Calculated properties

Calculations on Al3Ga2P2As3 (100) in Imm2 (4.0 Å thick) with HSE06@PBE yield a theoretical lowest direct bandgap of 2.624 eV.
Experimentally, bulk Bi2Te3 (R-3m) has a smallest direct gap of 0.18 eV. Calculations on a sheet of Bi2Te3 in R-3m (1 layer) with LDA yield a theoretical lowest direct bandgap of 1.304 eV.
Calculations on BiTlSeTe (11-20) in R3m (6.5 Å thick) with HSEsol (remark: doubtful: the step to a band edge, which was taken from another method's bands, may not hold here) yield a theoretical lowest direct bandgap of 0.507 eV.
With r2SCAN, we obtain for Cd5S2Se2Te in I-4m2 a theoretical lowest direct bandgap of 0.923 eV.
With LDA, we obtain for tetragonal VLaO4 a theoretical lowest direct bandgap of 2.899 eV.
With HSE06, we obtain for Cd3SSeTe in P3m1 a theoretical lowest direct bandgap of 0.920 eV.
With WC, we obtain for the (100) surface of InGaS2 in Pmn21 (5.7 Å film) a theoretical lowest direct bandgap of 0.782 eV.
With HSE06, we obtain for GaIn4As2Sb3 in Cm a theoretical lowest direct bandgap of 0.169 eV.
With PBE0@PBE, we obtain for cristobalite-type BAsO4 (100) (6.9 Å thick) a theoretical lowest direct bandgap of 6.270 eV.
As measured, SiO2 (P42/mnm) has an optical gap of 8.75 eV (single crystal, 290 K, optical absorption threshold). Calculations on SiO2 in Pna21 with PBE0@PBE yield a theoretical lowest direct bandgap of 8.230 eV.
When bulk ZnSe (wurtzite, P63mc) is measured, the band gap is 2.8 eV (300 K, direct). With HSE06@PBE, we obtain for the (11-20) surface of wurtzite ZnSe in P63mc (7.9 Å film) a theoretical lowest direct bandgap of 3.178 eV.
With HSE06@PBE, we obtain for ordered Ge0.5Sn0.5O2 (010) in Cmmm (9.8 Å thick) a theoretical lowest direct bandgap of 2.500 eV.
As measured, ZnF2 (P42/mnm) has a band gap of 7.0 eV. With HSE06@PBE, we obtain for rutile ZnF2 a theoretical lowest direct bandgap of 6.093 eV.
As measured, bulk HfO2 (monoclinic, P21/c) has a smallest direct gap of 5.61 eV (powder, 300 K, diffuse reflectance). Calculations on the (010) surface of HfO2 in P21212 (7.7 Å film) with PBEsol yield a theoretical lowest direct bandgap of 2.159 eV.
In the lab, bulk TiO2 (rutile, P42/mnm) shows a smallest direct gap of 3.2 eV. Calculations on the (001) surface plane of rutile (TiO2) (5.9 Å thick) with HSEsol yield a theoretical lowest direct bandgap of 4.223 eV.
With HSE06, we obtain for GaInPAs (11-20) in R3m (8.1 Å thick) a theoretical lowest direct bandgap of 2.121 eV.
With HSE06@PBE, we obtain for a sheet of In6TeSSe4 in Cm (1 layer) a theoretical lowest direct bandgap of 1.939 eV.
Experimentally, Sb2SeTe2 (R-3m) has a band gap of 0.34 eV (296 K, optical transmission). With PBE0@PBE, we obtain for Sb2SeTe2 in Cm a theoretical lowest direct bandgap of 0.755 eV.
With PBE0@PBE, we obtain for Ga3PAs2 (11-20) in P3m1 (9.9 Å thick) a theoretical lowest direct bandgap of 2.564 eV.
Measurements on WSSe (alloy, P63/mmc) find an optical gap of 1.77 eV (1 layer, micro-photoluminescence peak). Calculations on a sheet of WSSe in P3m1 (3 layers) with PBE yield a theoretical lowest direct bandgap of 1.165 eV.
When bulk CdGeAs2 (I-42d) is measured, the band gap is 0.53 eV (0 K). With PBEsol+D3(BJ), we obtain for chalcopyrite CdGeAs2 (110) in I-42d (6.3 Å thick) a theoretical lowest direct bandgap of 0.512 eV.
With PBE, we obtain for a (11-20) slab of ordered Mg0.5Zn0.5Se (roughly 10 angstroms thick) a theoretical lowest direct bandgap of 2.323 eV.
Experiment gives bulk WMoSe4 (alloy, P63/mmc) a smallest direct gap of 1.56 eV (optical absorption at room temperature). Calculations on a sheet of WMoSe4 in Pmmn (4 layers) with PBE+D3(BJ) yield a theoretical lowest direct bandgap of 1.166 eV.
When bulk CuCl (sphalerite, F-43m) is measured, the band gap is 3.4 eV (4.2 K, direct). With HSEsol, we obtain for zinc-blende CuCl (110) in F-43m (13.4 Å thick) (remark: doubtful: the cells may differ in a second way, such as a distortion that only some of them made, so their differences needn't come from the stated change) a theoretical lowest direct bandgap of 2.496 eV.
With HSE03, we obtain for Sc2Ge2S5 in P-3m1 a theoretical lowest direct bandgap of 1.238 eV.
Measurements on Cd0.5Zn0.5S0.5Se0.5 (wurtzite, P63mc) find a band gap of 2.45 eV (film, 300 K, optical transmission). With HSE06@PBE, we obtain for ZnCdSSe (010) in Pmc21 (7.0 Å thick) a theoretical lowest direct bandgap of 2.656 eV.
Calculations on a two-dimensional crystal of GeAsSe in Pnna (3L) with LDA yield a theoretical lowest direct bandgap of 1.552 eV.
Experiment gives bulk HfNCl (R-3m) a smallest direct gap of 4.0 eV (powder, optical spectroscopy). With PBEsol, we obtain for a two-dimensional crystal of HfNCl in R-3m (number of layers: 1) a theoretical lowest direct bandgap of 2.512 eV.
Calculations on TaAlO4 (001) in C2/m (18.6 Å thick) with PBE0@PBE yield a theoretical lowest direct bandgap of 6.583 eV.
Calculations on V2MgO6 in C2/m with LDA yield a theoretical lowest direct bandgap of 2.576 eV.
Calculations on the (001) surface of ZnAs in Pbca (11.5 Å film) with HSE06@PBE yield a theoretical lowest direct bandgap of 1.272 eV.
With HSE06@PBE, we obtain for AlY2InN4 (11-20) in P3m1 (3.6 Å thick) a theoretical lowest direct bandgap of 2.408 eV.